1. scandium indium nitride Sc$_{5}$In$_{2}$N$_{7}$ (space group C2/m), +1.6% biaxial strain in the (010) plane: PBEsol mean atomic volume 12 Å3/atom
2. copper zinc oxide Cu$_{5}$ZnO$_{6}$ (space group Amm2): r²SCAN mean atomic volume 11 Å3/atom
3. Si$_{2}$Ge$_{5}$C (space group P3m1): PBEsol mean atomic volume 19 Å3/atom
4. cubic RbZnF$_{3}$: PBEsol mean atomic volume 14 Å3/atom; vs measured: RbZnF3 (P63/mmc): volume 14.50 Å³/atom (diffraction)
5. potassium cadmium phosphide K$_{4}$CdP$_{2}$ (space group R$\bar{3}$m): SevenNet-l3i5 (machine-learned potential) mean atomic volume 37 Å3/atom
6. hcp Ru (space group P6$_{3}$/mmc), -3.6% biaxial strain in the (11-20) plane: r²SCAN mean atomic volume 13 Å3/atom; vs measured: unstrained Ru (P63/mmc): volume 13.55 Å³/atom (diffraction)
7. sodium cobalt gallium oxide Na$_{2}$CoGaO$_{4}$ (space group C2/m), +1.6% uniaxial strain along [010]: PET-OMat-S+D3(BJ) (machine-learned potential) mean atomic volume 10 Å3/atom
8. ScSbO$_{3}$ (space group R3m): MACE-MPA-0 (machine-learned potential) mean atomic volume 15 Å3/atom
9. tin lead silicide Sn$_{3}$Pb$_{3}$Si$_{2}$ (space group Pmm2), at 1 GPa: r²SCAN mean atomic volume 33 Å3/atom
10. In$_{4}$NSb$_{3}$ (space group P$\bar{4}$m2): PBEsol mean atomic volume 29 Å3/atom
11. ordered PtS$_{0.5}$Se$_{1.5}$ (space group Pm), Pm order with 42% unlike pairs: LDA mean atomic volume 19 Å3/atom
12. Fe$_{3}$P$_{2}$O$_{10}$ (space group C2/m), -1% uniaxial strain along [100]: PBE mean atomic volume 12 Å3/atom
13. HfMo$_{2}$CN$_{2}$ (space group P3m1): LAK mean atomic volume 11 Å3/atom
14. titanium oxide TiO$_{2}$ (space group Fd$\bar{3}$m): Buckingham (force field) mean atomic volume 25 Å3/atom; vs measured: TiO2 (P42/mnm): volume 10.41 Å³/atom (diffraction)
15. VCl2 (space group C2/m), -2% biaxial strain in the (001) plane: PBE+D3(BJ) mean atomic volume 20 Å3/atom
16. Cs2MnTe2 (space group Ibam), -3% uniaxial strain along [010]: MACE-MPA-0 (machine-learned potential) mean atomic volume 44 Å3/atom; vs measured: unstrained Cs2MnTe2 (Ibam): volume 43.20 Å³/atom (diffraction)
17. Pb$_{4}$SSe$_{2}$Te (space group P3m1): PET-OMAD-S (machine-learned potential) mean atomic volume 36 Å3/atom
18. MgZn2O3 (space group P3m1), P3m1 order with 33% unlike pairs: PBEsol mean atomic volume 12 Å3/atom
19. magnesium molybdenum oxide MgMoO$_{4}$ (space group Cmcm): SevenNet-0 (machine-learned potential) mean atomic volume 14 Å3/atom; vs measured: MgMoO4 (C2/m): volume 13.23 Å³/atom (293 K, diffraction)
20. potassium zinc phosphide K$_{4}$ZnP$_{2}$ (space group R$\bar{3}$m), +1% biaxial strain in the (0001) plane: r²SCAN mean atomic volume 35 Å3/atom; vs measured: unstrained K4ZnP2 (R-3m): volume 34.53 Å³/atom (diffraction)
21. TiMoN2 (space group P-3m1), at 15 GPa: PBE mean atomic volume 10 Å3/atom
22. Fe-Co-Ni compound Fe$_{2}$CoNi$_{5}$ (space group Pmmm): EAM (force field) mean atomic volume 11 Å3/atom
23. NiAs-type NiSe, at 2.5 GPa: SCAN mean atomic volume 15 Å3/atom; vs measured: NiSe (P63/mmc) at ambient pressure: volume 15.55 Å³/atom (diffraction)
24. Ru-Co-Cu compound RuCo$_{2}$Cu (space group Imm2), -3% uniaxial strain along [010]: PBEsol mean atomic volume 11 Å3/atom
25. galena (PbS) (space group Fm$\bar{3}$m), -1.5% biaxial strain in the (001) plane: optB86b-vdW mean atomic volume 26 Å3/atom; vs measured: unstrained PbS (Fm-3m): volume 25.98 Å³/atom (200 K, diffraction)
26. WAl2 (space group Cmmm): EAM (force field) (remark: doubtful: it relaxed to a cell whose proportions differ from the given one's by over 8%) mean atomic volume 17 Å3/atom
27. zirconium niobium nitride ZrNbN$_{2}$ (space group P3m1): r²SCAN mean atomic volume 11 Å3/atom
28. body-centered cubic Li: revPBE mean atomic volume 21 Å3/atom; vs measured: volume 21.05 Å³/atom (20 K, diffraction)
29. ruthenium nickel silicide RuNi$_{2}$Si$_{6}$ (space group P$\bar{3}$m1): PBEsol mean atomic volume 14 Å3/atom
30. VCuBr2F (space group P2/m): LDA mean atomic volume 19 Å3/atom
31. SrSnSe2 (space group R-3m): PBE mean atomic volume 30 Å3/atom
32. Mg$_{2}$TiGeO$_{6}$ (space group R3), -0.8% biaxial strain in the (0001) plane: MACE-MPA-0 (machine-learned potential) mean atomic volume 10 Å3/atom